- KMgBi (P4/nmm), +0.75% shear strain between [100] and [001]: GGA-PBEsol strain energy 0.058 meV/atom, shear stress 0.074 GPa
- tetragonal Ba2YCu3O8 (P4/mmm), (100) biaxial strain, ε = +1.5%: r²SCAN calculated band gap 0.0 eV
- orthorhombic LiAuTe (Fddd), +3% strain along [010], no Poisson relaxation: GGA-PBE strain energy 2.173 meV/atom, uniaxial stress (tension positive) 0.939 GPa
- CuInSe2 (P-4m2), at 1.5 GPa: HSEsol calculated band gap 0.6 eV; vs measured: CuInSe2 (tetragonal, I-42d) at ambient pressure: band gap 1.01 eV (direct)
- monoclinic ordered Hf0.25Zr0.25Ti0.5O2 (Pm), (001) biaxial strain, ε = +1%: GGA-PBE strain energy 1.967 meV/atom, mean in-plane normal stress in the tension-positive convention 2.868 GPa
- rhombohedral ordered Mg0.75Zn0.25O (R-3m), (10-10) biaxial strain, ε = -2.25%: GGA-PBEsol strain energy 11.81 meV/atom
- hexagonal Y3Ni13B2 (P6/mmm): GGA-PBEsol total magnetic moment per atom 0.1 Bohr magnetons per atom; vs measured: Y3Ni13B2 (phase not stated): saturation moment per atom 0.0139 μB (5 K, in 5 T, weak ferromagnetism)
- HfPtSe3Te, 2D slab: GGA-PBEsol (remark: doubtful) WF 4.5 eV
- orthorhombic-II zirconia: r²SCAN D_calc 6.744 g/cm^3, average nearest-neighbor distance ⟨dNN⟩ 2.151 Å, a-axis length 5.577 Å, unit-cell edge length b 3.350 Å, cell length c 6.497 Å, avg. NN distance at the Zr site (7 neighbors) 2.195 Å; vs measured: ZrO2 (monoclinic, P21/c): density 5.65 g/cm³
- monoclinic GeSi5C5Sn (Cm): PET-OMat-S (machine-learned potential) volume per atom 13 Å3/atom
- orthorhombic K4Bi3 (Cmcm): GGA-PBEsol density of states N(E) averaged over approximately EF ± 0.4 eV 0.403 states/eV per atom
- VMoS4, 2D slab: LDA density of states N(E) averaged over approximately EF ± 0.2 eV 0.506 states/eV per atom
- NbWS4 (P-6m2): rVV10 enthalpy of formation -1.0 eV atom⁻¹
- monoclinic CoAgSb4 (P21/c): GGA-PBE volume per atom 23 Å3/atom
- cubic germanium (Ge) (Ia-3), (111) biaxial strain, ε = -1%: GFN1-xTB (tight binding) volume per atom 22 Å3/atom; vs measured: unstrained Ge (Fd-3m): volume 22.63 Å³/atom (diffraction)
- rhombohedral AgNiSbBr (R3m), at 4.5 GPa: PW91 density of states N(E) averaged over approximately EF ± 0.2 eV 0.580 states/eV per atom, Fermi velocity averaged over the Fermi surface 3.758 10⁵ m/s
- rhombohedral CaSb2TiS6 (R3): SevenNet-l3i5 (machine-learned potential) volume per atom 25 Å3/atom
- MgCd3S4 (Pm), on the lattice of MgZn3S4: HSE06@PBE calculated band gap 2.7 eV
- hexagonal nickel monosilicide (NiSi) (P63/mmc): GGA-PBEsol volume per atom 15 Å3/atom; vs measured: NiSi (Pnma): volume 12.10 Å³/atom (diffraction)
- tetragonal ordered NaTa0.5Nb0.5O3 (P4/mmm), (001) biaxial strain, ε = -1.5%: GGA-PBE (remark: doubtful) electron band mass 0.38 m_0
- GeBi2Te4, 2D slab, uniaxial strain εyy = -1.6%, y in-plane and ⊥ shortest lattice vector: GGA-PBE reciprocal of the direction-averaged inverse hole effective mass 0.772 m_0, strain energy 1.619 meV/atom, uniaxial membrane stress (negative in compression) -1.251 N/m
- BaTiO3 (R-3): GGA-PBE lowest q = 0 optical phonon frequency ν_opt (minus sign if imaginary) 105.7 cm-1
- tetragonal In2AlP2Sb (I-4m2), (001)-plane biaxial strain: +1.5%, cell clamped out of plane: r²SCAN strain energy 5.231 meV/atom, mean in-plane normal stress in the tension-positive convention 2.052 GPa
- cubic cobalt (Co) (Fm-3m): SevenNet-0 (machine-learned potential) arithmetic mean of the Voigt and Reuss shear moduli 56.41 GPa, Hill Young's modulus EH 146.7 GPa, elastic stiffness constant C11 168.6 GPa, elastic stiffness constant C12 99.54 GPa, elastic stiffness constant C44 78.39 GPa, VRH Poisson's ratio 0.300; vs measured: Young's modulus 199.7 GPa (β (fcc), 298 K), C11 225 GPa (298 K), C12 160 GPa (298 K), C44 92 GPa (298 K), Poisson's ratio 0.337 (β (fcc), 298 K); Co (P63/mmc): shear modulus 78.5 GPa (298 K)